First-principles data

At the DD-r²SCANH level, TiO2 (titanium dioxide) in C2/c, #15 shows a calculated VBM–CBM gap of 6.43 eV. Experimentally, TiO2 (TiO2(B)) has a band gap of 3.0 eV (n-type).
At the r²SCAN+rVV10 level, Ta2NO7 in P-1 shows a calculated VBM–CBM gap of 1.59 eV.
According to r²SCAN+U+rVV10, the copper platinum oxide Cu4PtO5 in P42/m, #84 has a calculated VBM–CBM gap of 1.06 eV.
At the r²SCANh level, Mo2NaO15P3RhTl in P21/m, #11 shows a calculated VBM–CBM gap of 0.91 eV.
According to hybrid DFT (HSE06), Li6Tc3N6HF2 in P63/mmc has a calculated VBM–CBM gap of 1.07 eV.
At the HSEsol level, α-tin tungstate shows a calculated VBM–CBM gap of 1.98 eV. Measurements on it find a band gap of 1.7 eV (α, approximate).
According to r²SCAN+U, the copper magnesium oxide CuMg2O3 in Immm, #71 has a calculated VBM–CBM gap of 1.14 eV.
At the r²SCAN+rVV10 level, In2Ge2Te5 in Pm shows a calculated VBM–CBM gap of 0.00 eV.
At the DFT (r2SCAN) level, the potassium palladium germanide K2Pd3Ge in R-3m, #166 shows a calculated VBM–CBM gap of 0.00 eV.
According to DFT (r2SCAN), Zn3GeO5 in P21 has a calculated VBM–CBM gap of 2.14 eV.
According to hybrid DFT (HSE06), the potassium chromium selenide KCrSe2 in Fd-3m, #227 has a calculated VBM–CBM gap of 1.27 eV.
At the hybrid DFT (HSE06) level, Ga2GeSi2Te3 in R3m, #160 shows a calculated VBM–CBM gap of 0.61 eV.
According to hybrid DFT (HSE06), half-Heusler GeIrTa has a calculated VBM–CBM gap of 1.62 eV. In experiments on it, the band gap is 1.64 eV (cubic half-Heusler (LiAlSi-type), ceramic, 300 K, UV-vis diffuse reflectance).
According to DFT (r2SCAN), C2CaO6Sn in P21, #4 has a calculated VBM–CBM gap of 3.65 eV.
At the hybrid DFT (HSE06) level, Ac2O5Si in P21/c, #14 shows a calculated VBM–CBM gap of 5.53 eV.
At the DFT (r2SCAN) level, the tantalum vanadium carbide TaV2C2 in C2, #5 shows a calculated VBM–CBM gap of 0.00 eV.
At the hybrid DFT (HSE06) level, Ba2BeP2 in Ibam shows a calculated VBM–CBM gap of 1.15 eV.
According to hybrid DFT (HSE06), Be4P4Si in P-43m, #215 has a calculated VBM–CBM gap of 0.00 eV.
According to r²SCAN+rVV10, AgIO6Ti in P312, #149 has a calculated VBM–CBM gap of 0.34 eV.
At the r²SCAN+rVV10 level, CsEuScF7 in Cmcm shows a calculated VBM–CBM gap of 0.22 eV.
At the DFT (r2SCAN) level, Ga5Ge3 in C2/m (no spin) shows a calculated VBM–CBM gap of 0.00 eV.
According to r²SCAN+rVV10, ZnGa2O2 in P21/c has a calculated VBM–CBM gap of 0.00 eV.
At the r²SCAN+rVV10 level, CaCd7Al4As4S8 in R3m shows a calculated VBM–CBM gap of 1.64 eV.
At the hybrid DFT (HSE06) level, GeO6Tc2 in P-31m, #162 shows a calculated VBM–CBM gap of 2.93 eV.
According to DFT (r2SCAN), intermetallic Fe8NiPt7 in P4/mmm, #123 has a calculated VBM–CBM gap of 0.00 eV.
At the DD-RSH-CAM level, cristobalite-type boron phosphate shows a calculated VBM–CBM gap of 12.44 eV.
At the DFT (r2SCAN) level, intermetallic Ru3Pt3Ga in P4mm, #99 shows a calculated VBM–CBM gap of 0.00 eV.
At the hybrid DFT (HSE06) level, luzonite-type InGa3P4 in P-43m shows a calculated VBM–CBM gap of 2.05 eV.
At the r²SCAN+rVV10 level, As2GeHf in Pmmn, #59 (NM calculation) shows a calculated VBM–CBM gap of 0.00 eV.
At the DFT (r2SCAN) level, intermetallic LiHgPb2 in Pmma, #51 shows a calculated VBM–CBM gap of 0.00 eV.
At the r²SCAN+rVV10 level, Zn2Sb2S5 in Cmc21 shows a calculated VBM–CBM gap of 1.54 eV.
According to hybrid DFT (HSE06), As2O6Pt in P-31m, #162 has a calculated VBM–CBM gap of 2.08 eV.